We ran GGA-PBEsol on rhombohedral AgGaSn (R3m) and found that its ΔHf is 0.07 eV/atom.
We ran PET-OMat-S (machine-learned potential) on tetragonal Ga3P2Sb (I-4m2) and found that its volume per atom is 23.7 Å3/atom.
When cubic ordered Ba0.25Sr0.75O (Pm-3m) is calculated with GGA-PBEsol, the bulk elastic modulus is 88 GPa.
When cubic boron arsenide (uniaxially strained by +3.6% along [111]) is calculated with PBE+D3, the volume per atom is 14.2 Å3/atom. Measurements on unstrained BAs (F-43m) find a volume of 13.63 Å³/atom (diffraction).
When tetragonal TiVB2 (P4/mmm) is calculated with GGA-PBEsol, the ρ0λ averaged over transport directions is 8.506 10⁻¹⁶ Ω m², the ab-plane ρ × λ is 8.573 10⁻¹⁶ Ω m², the out-of-plane (c-axis) ρλ product is 8.376 10⁻¹⁶ Ω m², the Poisson's ratio (Voigt–Reuss–Hill average) is 0.260, the longitudinal sound speed in the polycrystalline material is 8.834 km/s and the transverse elastic wave velocity in the polycrystal is 5.028 km/s.
When tetragonal NiAgIr2 (P4/mmm) is calculated with LDA, the lowest q = 0 optical phonon frequency ν_opt (minus sign if imaginary) is 115.7 cm^-1.
We ran GGA-PBE on zinc-blende ZnS (uniaxially strained by -1.5% along [111]) and found that its strain-induced change in total energy is 1.617 meV/atom and its uniaxial stress (+ tensile, − compressive) is -1.684 GPa.
When HgPb3F8 (Pm-3m) is calculated with GGA-PBEsol, the ΔHf is -2.13 eV/atom.
When tetragonal HfMoSi4 (P4/mmm) is calculated with r²SCAN, the ΔHf is -0.38 eV/atom.
When AlB2N2P (I-4m2) (+2.4% biaxial strain in the (001) plane, other dimensions held) is calculated with HSE06@PBE, the computed energy band gap is 2.06 eV.
We ran GGA-PBEsol on tetragonal InAl2N3 (I-4m2) (-4.5% equibiaxial strain in (001), other strain components zero) and found that its strain-induced change in total energy is 65.19 meV/atom and its mean biaxial stress (tension positive) is -21.17 GPa.
When cubic magnesium germanide (at 1.5 GPa) is calculated with GGA-PBEsol, the longitudinal sound speed in the polycrystalline material is 6.089 km/s, the transverse elastic wave velocity in the polycrystal is 3.754 km/s and the Debye temperature ΘD from the average sound velocity is 447.7 K. In the lab, Mg2Ge (Fm-3m) at ambient pressure shows a Debye temperature of 492 K (from elastic constants measured by sound velocities at 80-300 K).
We ran PBE+D3(BJ) on orthorhombic silicon disulfide (+2.4% equibiaxial strain in (100), other strain components zero) and found that its mean nearest-neighbor separation is 2.152 angstrom, its distance from sulfur to the closest atom in its first coordination shell is 2.152 angstrom and its longest S bond length in the first coordination shell is 2.152 angstrom.
When tetragonal ordered In0.5Al0.5N (I-42d) is calculated with GGA-PBEsol, the density is 5.547 g/cm3, the mean nearest-neighbor separation is 1.965 angstrom, the a-axis length is 4.700 angstrom, the cell parameter along the c axis is 9.206 angstrom and the mean In-site bond distance (CN = 4) is 2.159 angstrom.
We ran GGA-PBEsol on B1 scandium nitride (+0.75% isotropic strain within the (001) plane) and found that its density is 4.347 g/cm3, its mean nearest-neighbor separation is 2.225 angstrom, its distance from nitrogen to the closest atom in its first coordination shell is 2.225 angstrom, its longest N bond length in the first coordination shell is 2.250 angstrom and its εzz (z normal to the (001) plane) is -0.369 %. When unstrained ScN (cubic, Fm-3m) is measured, the density is 4.21 g/cm³ (theoretical density).
When trigonal WMoCAl (P3m1) is calculated with GGA-PBEsol, the ΔHf is -0.08 eV/atom.